Ge2SeTe [Cm] / rev-vdW-DF2 / bulk modulus B_0 28 GPa; vs expt.: Ge2SeTe (alloy, R3m): bulk modulus 43 GPa (synchrotron powder XRD in a diamond anvil cell)
AgNi3Cu2 [P-3m1] / r2SCAN / ΔH_f 0.18 eV atom⁻¹
NbCu7 [Fm-3m] / PBEsol (remark: doubtful: a missing or small moment may come from starting with too little spin, or none) / electronic density of states near the Fermi level (within about 0.2 eV) 1.012 states/eV per atom / highest spin moment of any atom 0.000 μB
C7H11NO5 [P-1] / rVV10 (remark: doubtful) / direction-averaged hole mass m_h (harmonic mean) 6.261 m₀
NaBi2TaO6 [R3], R3 ordering, 50% unlike pairs / r2SCAN / direction-averaged hole mass m_h (harmonic mean) 3.822 m₀ / ΔE relative to the R3 ordered structure (100% unlike pairs) 27.00 meV/atom
InAl5N6 [P3m1], (0001) biaxial strain, ε = -2% / PET-MAD-S 1.6 (machine-learned potential) / V/N 10.9 Å^3/atom
MgGa3 [Pm-3m] / LDA / wavenumber of the lowest-lying optical phonon at the Brillouin zone centre (negative if imaginary) 96.87 cm^-1
CsNbCl6 (cesium hexachloroniobate(V)) [F-43m] / r2SCAN (remark: doubtful) / direction-averaged hole mass m_h (harmonic mean) 2.377 m₀